Calculated properties

trigonal TiTa2C3 [P-3m1]
functional: r2SCAN
ω_log (r2SCAN): 27.7 meV
defect-free London length λ_L with the r2SCAN functional: 37 nm
ξ_0 (clean limit, r2SCAN): 105 nm
Fermi-surface variation of the superconducting energy gap Δ calculated with r2SCAN: 31 %
electron–phonon coupling constant times mean square phonon energy in r2SCAN: 1274 meV²

orthorhombic S [Pbcn]
functional: DD-r²SCANH
calculated band gap E_g: 4.02 eV
observed: S (Fddd): band gap 2.65 eV (direct)

FeIn(BO3)2 [R-3]
functional: r²SCAN+U
volume: 9.7 Å³ per atom

Rb2Te5 [C2/m]
functional: r²SCAN+rVV10
bulk modulus: 18 GPa

CsY3Cu2Te6 [C2/m]
functional: HSE06
calculated band gap E_g: 1.11 eV

rhombohedral GdTaC2 [R-3m]
functional: r2SCAN
calculated band gap E_g: 0.00 eV

trigonal SrMg5P4 [P-3m1]
functional: r²SCAN+rVV10
D_calc: 2.63 g/cm3
E_hull (compound itself excluded from the hull): 20 meV per atom
cohesive energy: 3.49 eV/atom

monoclinic HfWO4 [P2/c]
functional: r2SCAN
D_calc: 9.93 g/cm3
E_hull (compound itself excluded from the hull): 208 meV per atom
cohesive energy: 7.04 eV/atom

orthorhombic Cu3PS4 [Pmn2_1]
functional: HSE06
calculated smallest valence-to-conduction band separation at the same k-point: 2.36 eV

tetragonal MgAl2GeN4 [I-42m]
functional: G₀W₀@r²SCAN, before the exciton
calculated G0W0 band gap without excitonic effects: 5.41 eV

rhombohedral HfFe3Co8Ga4 [R-3m]
functional: r2SCAN
D_calc: 9.53 g/cm3
E_hull (compound itself excluded from the hull): 34 meV per atom
cohesive energy: 4.62 eV/atom
DOS at E_F: 0.41 per eV per atom

tetragonal Li2CdGeSe4 [I-4]
functional: r2SCAN
bulk modulus: 35 GPa

rhombohedral Lu3AlO6(21-31) surface [R-3]
functional: PBEsol
remark: may be polar
surface energy γ: 1.38 J/m2

monoclinic BiTeSe4(11-2) surface [P2/m]
functional: r²SCAN+rVV10
remark: perhaps lowered by a distortion
surface energy γ: 0.25 J/m2

trigonal AlGeO3 [P-31m]
functional: r2SCAN
volume: 11.7 Å³ per atom

hexagonal LaZrTa3O11(11-21) surface [P6_322]
functional: r2SCAN
surface energy γ: 1.25 J/m2

Al4SiC4 [P63mc]
functional: diffusion Monte Carlo on cohesion (with LDA's fixed nodes)
DMC atomization energy per atom: 5.68 eV/atom

magnetoplumbite-type SrFe12O19
functional: r²SCANh
remark: the magnetic order is undecided
net magnetization: 0.62 Bohr magnetons per atom
observed: saturation moment per atom 0.644 μB (M-type hexagonal ferrite (magnetoplumbite), 0 K)

KCl5 [Cm], (021) surface
functional: r²SCAN+rVV10
surface energy γ: 0.15 J/m2

orthorhombic Ca2ZrO4(111) surface [Pbam]
functional: r2SCAN
surface energy γ: 1.17 J/m2

rhombohedral MgMnO3 [R-3]
functional: PBEsol+DMFT at 600 K, paramagnetic
maximum instantaneous local moment along a single axis (DMFT): 3.16 μB
maximum persistent local magnetic moment along one axis in the paramagnetic state (DMFT): 2.97 μB
paramagnetic bandgap E_g calculated with DMFT: 2.74 eV

CaGeF6 [R-3]
functional: r2SCAN
shear elastic modulus: 18 GPa
elastic modulus (E): 36 GPa

tetragonal Hf2Co(211) surface [I4/mcm]
functional: r2SCAN
surface energy γ: 2.09 J/m2

Fe4Ni15Si [P4/mmm]
functional: r2SCAN
D_calc: 8.73 g/cm3
E_hull (compound itself excluded from the hull): 9 meV per atom
cohesive energy: 4.84 eV/atom
DOS at E_F: 0.62 per eV per atom

tetragonal SrC2
functional: diffusion Monte Carlo on cohesion (with LDA's fixed nodes, against r²SCAN)
DMC correction to E_coh: -0.02 eV/atom

antifluorite Mg2Si
functional: LAK
volume: 21.0 Å³ per atom
observed: volume 21.34 Å³/atom (diffraction)

cubic Rb3SbSe3 [P2_13]
functional: diffusion Monte Carlo on cohesion (with LDA's fixed nodes)
DMC atomization energy per atom: 2.99 eV/atom

Mg2CdTe3 [Cc]
functional: r2SCAN
net magnetization: 0.00 Bohr magnetons per atom

orthorhombic MgSiN2 [Pna2_1]
functional: diffusion Monte Carlo on cohesion (with LDA's fixed nodes, against r²SCAN)
DMC correction to E_coh: 0.02 eV/atom

Cr3Ge [Pm-3n], (321) surface, no spin
functional: PBEsol
surface energy γ: 3.05 J/m2

trigonal CaThI6 [P-31c]
functional: r²SCAN+rVV10
volume: 44.7 Å³ per atom

Ti10OsSb5 [I422]
functional: r²SCAN with spin-orbit coupling
r2SCAN mean spin splitting at E_F: 20 meV